{"compound": "CdAl2GeN4", "space_group": "Pc, monoclinic", "method": "r2SCAN", "formation energy [eV per atom]": -0.83}
{"compound": "Zr5FeSn2", "space_group": "I4/mcm, tetragonal", "method": "r2SCAN", "formation energy [eV per atom]": -0.43}
{"compound": "RbSbBrF3", "space_group": "P-1, triclinic", "method": "PBE", "formation energy [eV per atom]": -2.18}
{"compound": "NaAgI2", "space_group": "R-3m, rhombohedral", "method": "r2SCAN", "formation energy [eV per atom]": -0.86}
{"compound": "ThIn", "space_group": "Pnma", "method": "r2SCAN", "formation energy [eV per atom]": -0.39}
{"compound": "BiMnS2Br", "space_group": "C2/m, monoclinic", "method": "r2SCAN", "formation energy [eV per atom]": -0.83}
{"compound": "Cr3MoO8", "space_group": "P21/c", "method": "r²SCAN+U", "formation energy [eV per atom]": -2.14}
{"compound": "K9Pb", "space_group": "P-1, triclinic", "method": "r2SCAN", "formation energy [eV per atom]": -0.06}
{"compound": "FeInO3", "space_group": "R3m", "method": "r²SCAN+U+rVV10", "formation energy [eV per atom]": -1.80}
{"compound": "high-pressure clinoenstatite (MgSiO3)", "space_group": "C2/c, monoclinic", "measured": "MgSiO3 (enstatite (α1), Pbca): formation enthalpy -1550 kJ/mol, or -3.213 eV/atom (298 K)", "method": "r²SCAN0", "formation energy [eV per atom]": -3.12}
{"compound": "LiScGe2O6", "space_group": "R3, rhombohedral", "method": "r2SCAN", "formation energy [eV per atom]": -2.42}
{"compound": "CsSr2ReO6", "space_group": "C2/m, monoclinic", "method": "r2SCAN", "formation energy [eV per atom]": -2.48}
{"compound": "L21 Co2VGa", "measured": "formation enthalpy -113.6 kJ/mol (powder, 298 K, high-temperature direct synthesis calorimetry)", "method": "r2SCAN", "formation energy [eV per atom]": -0.32}
{"compound": "KTlRuF6", "space_group": "I-4m2, tetragonal", "method": "r2SCAN", "formation energy [eV per atom]": -2.31}
{"compound": "K2NiF4-type Rb2MgF4", "space_group": "I4/mmm, tetragonal", "method": "r²SCAN+rVV10", "formation energy [eV per atom]": -3.43}
{"compound": "ZrMoBe4", "space_group": "F-43m, cubic", "method": "r2SCAN", "formation energy [eV per atom]": -0.17}
{"compound": "CsMn2F6", "space_group": "Fd-3m", "method": "PBE", "formation energy [eV per atom]": -2.57}
{"compound": "Na2SrSbH", "space_group": "P4/mmm, tetragonal", "method": "HSE06", "formation energy [eV per atom]": -0.64}
{"compound": "sulvanite-type Cu3TaS4", "space_group": "P-43m, cubic", "method": "PBE", "formation energy [eV per atom]": -0.63}
{"compound": "Yb3Lu4O9", "space_group": "C2/m", "method": "HSE06", "formation energy [eV per atom]": -3.31}
{"compound": "MnSnF8", "space_group": "Cmmm, orthorhombic", "method": "r²SCAN+rVV10", "formation energy [eV per atom]": -2.60}
{"compound": "AgTcO(PO4)", "space_group": "Pna21", "method": "r2SCAN", "formation energy [eV per atom]": -1.64}
{"compound": "MgBeSiO4", "space_group": "I-4", "method": "r2SCAN", "formation energy [eV per atom]": -2.94}
{"compound": "LiMn2O4", "space_group": "P-3m1", "measured": "LiMn2O4 (Fd-3m): formation enthalpy -1381 kJ/mol, or -2.044 eV/atom (298 K)", "method": "r²SCAN+U", "formation energy [eV per atom]": -2.01}
{"compound": "RaPbCl6", "space_group": "R-3, rhombohedral", "method": "r²SCAN+rVV10", "formation energy [eV per atom]": -1.69}
{"compound": "CsYZnTe3", "space_group": "Cmcm, orthorhombic", "method": "r2SCAN", "formation energy [eV per atom]": -1.32}
{"compound": "InGaO3", "space_group": "P6_3/mmc, hexagonal", "method": "PBE", "formation energy [eV per atom]": -1.69}
{"compound": "tetragonal Na3SbS4", "space_group": "P-42_1c, tetragonal", "method": "PBE", "formation energy [eV per atom]": -0.78}
{"compound": "Be2AlB2", "space_group": "Pmma, orthorhombic", "method": "r2SCAN", "formation energy [eV per atom]": 0.07}
{"compound": "Cs3Fe2W9O30", "space_group": "P1", "method": "r²SCAN+U", "formation energy [eV per atom]": -2.18}
{"compound": "SmAg4In", "space_group": "F-43m, cubic", "method": "r2SCAN", "formation energy [eV per atom]": -0.27}
{"compound": "LiCr(CN2)2", "space_group": "C2/c, monoclinic", "method": "PBE", "formation energy [eV per atom]": -0.27}